At the r²SCAN+U shifted to the HSE06 gap level, Fe9Ti7O24 [P1] shows a theoretical onset above band gap of 0.09 eV, an onset of direct absorption at 10 per μm of 1.81 eV, a direct absorption at 589 nm of 1.9 per μm and an efficiency of an ideal solar cell 0.5 μm thick by direct absorption of 27.2 %.
According to r2SCAN, GdYS2F2 [P4mm] has a field gradient Vzz (Gd) of 3.40 ×10²¹ V/m², a field gradient's asymmetry (Gd) of 0.01, a quadrupole coupling size (Gd) of 104 MHz, a highest NQR line (Gd) of 52.2 MHz, a field gradient Vzz (Y) of 2.24 ×10²¹ V/m² and a field gradient's asymmetry (Y) of 0.00.
According to r2SCAN, SrZn2InAl [I4mm] has an absorption of a small sphere in water (400 to 700 nm) of 15 μm²/μm³ and an absorption of a small sphere in water (700 to 1350 nm) of 7.2 μm²/μm³.
At the r2SCAN level, Sc5Ge2Bi2 [Cmce] shows a unscreened plasma energy of free electrons of 1.54 eV, a least unscreened plasma energy over polarisations of 1.00 eV, a lowest plasmon of 15.62 eV, a sunlight absorbed by an opaque piece of 53 %, a daylight through a 10 nm film of 30 % and a width of hyperbolic range of 0.00 eV.
At the r²SCAN+rVV10 level, RbKHfTe3 [P2_1/m] shows an electrons per atom (filled shells, Rb 4p) of 6.0, a band centre from the valence band top (filled shells, Rb 4p) of -11.38 eV, an electrons per atom (filled shells, K 3p) of 6.0, a band centre from the valence band top (filled shells, K 3p) of -14.09 eV, an electrons per atom (filled shells, Hf 5d) of 2.7 and an electrons per atom (filled shells, Te 5s) of 1.8.
At the r²SCAN+U+rVV10 shifted to the HSE06 gap level, MnF5 [P2_1] shows a theoretical onset above band gap of 0.01 eV, an onset of direct absorption at 10 per μm of 2.42 eV, a direct absorption at 589 nm of 0.00 per μm and an efficiency of an ideal solar cell 0.5 μm thick by direct absorption of 18.2 %.
According to r2SCAN, La6ZnGe [I4/mmm] has a colour CIELAB (L*) of 85, a colour CIELAB (a*) of -1, a colour CIELAB (b*) of 3 and a colour CIELAB (C*) of 3.
According to r2SCAN, Ca2Pd2Au [C2/c] has a field gradient Vzz (Ca) of 1.35 ×10²¹ V/m², a field gradient's asymmetry (Ca) of 0.33, a quadrupole coupling size (Ca) of 1.34 MHz, a highest NQR line (Ca) of 0.283 MHz, a field gradient Vzz (Pd) of 12.8 ×10²¹ V/m² and a field gradient's asymmetry (Pd) of 0.60.
According to HSE06, C13H15AlN2 [P-1] has a theoretical least direct gap of 2.92 eV and a theoretical band gap with spin-orbit coupling of 2.84 eV.
At the HSE06 level, NaCo2F5 [Cmcm] shows a theoretical least direct gap of 5.05 eV.
According to r2SCAN, La5Ni4 [C2/m] has a bulk modulus of 40 GPa.
At the r²SCAN+rVV10 level, Eu3InP3 [Pnma] shows a states at the Fermi level per eV per atom of its element (Eu 5d) of 0.069, a states at the Fermi level per eV per atom of its element (Eu 4f) of 0.40, a states at the Fermi level per eV per atom of its element (In 5s) of 0.008, a states at the Fermi level per eV per atom of its element (In 5p) of 0.020 and a states at the Fermi level per eV per atom of its element (P 3p) of 0.038.
At the r2SCAN level, Ti2AuZn [P4/mmm] shows a shear modulus of 59.2 GPa, a Young's modulus of 155 GPa, a Poisson ratio of 0.31, a density of 9.23 g/cm³, a hydrostatic bulk modulus of 134 GPa and a universal anisotropy index of 1.3.
According to r²SCAN+rVV10, Rb4LiPa3S8 [R-3m] has a field gradient Vzz (Li) of 0.02 ×10²¹ V/m².
According to r2SCAN, Si [P222_1] has an electron mass (along c) of 0.23 m_e, an electron mass (along b) of 0.29 m_e and an electron mass (along a) of 0.76 m_e. In experiments on Si (Fd-3m), the electron mass is 0.26 mₑ (a conductivity mass). In experiments on Si (phase not stated), the electron mass is 0.19 m_e (smallest effective mass).
At the r²SCAN+rVV10 level, CsK2In3Br6 [C2/m] shows a quadrupole coupling size (K) of 0.774 MHz and a highest NQR line (K) of 0.409 MHz.